Calculated properties

r2SCAN+rVV10 run on As1 B1 Mg4 Se4 (space group P3m1, trigonal) finished: volume = 19 Å³ per atom
r2SCAN+rVV10 run on ordered ZnTe₀.₅S₀.₅ (space group P3, trigonal) finished: density = 5.07 g/cm³, energy above competing phases = 55 meV/atom, cohesive energy = 2.94 eV/atom
r2SCAN+rVV10 run on Ag1 Sc1 Se5 Zn3 (space group P3m1, trigonal) finished: volume = 23 Å³ per atom
r2SCAN meta-GGA run on LiAgZr2N2S2 (space group Pm) finished: bulk modulus = 84 GPa
r2SCAN+U run on Co3 F12 Mn1 (space group P-1, triclinic) finished: spin polarisation of a current along its best direction = 0.00 %, largest altermagnetic splitting = 0.00 eV, mean altermagnetic splitting = 0.000 eV
HSE06 hybrid DFT run on As3 Tc2 (space group P-1, triclinic) finished: volume = 16 Å³ per atom [experiment: volume 16.36 Å³/atom (diffraction)]
PBEsol+DMFT at 600 K with a fixed double counting, paramagnetic run on In9 Ni4 Y11 (space group Cmmm, orthorhombic) finished: paramagnet's gap by DMFT = 0.0 eV, mass enhancement by DMFT = 1.03, electronic heat capacity coefficient γ by DMFT, per formula unit = 29.3 mJ/(mol K²), largest instantaneous local moment along one axis by DMFT = 1.01 μB, paramagnet's largest lasting local moment along one axis by DMFT = 0.04 μB
LAK run on Au1 Ca2 O6 Ru1 (space group Imma, orthorhombic) finished: density = 5.87 g/cm³
DFT (PBEsol) run on N2 Re1 Zr1 (space group Pnma, orthorhombic) finished: energy of formation = -0.9 eV per atom
r2SCAN meta-GGA run on Li1 Mn1 Se2 (space group Pbcn, orthorhombic) finished: net moment = 1.0 μB per atom
r2SCAN meta-GGA run on N4 Ta3 (space group P4/mmm, tetragonal) finished: density = 12.30 g/cm³, energy above competing phases = 222 meV/atom, cohesive energy = 7.23 eV/atom, states at Fermi level = 0.24 per eV per atom
r2SCAN meta-GGA run on Ag1 Fe3 Ru3 (space group Cm, monoclinic) (remark: the magnetic order is undecided) finished: largest atomic moment = 2.99 μB, magnetisation = 1.02 T, size of the spin polarisation at Fermi level = 30 %, lead of parallel spins over the best other order = 0.0 meV per magnetic atom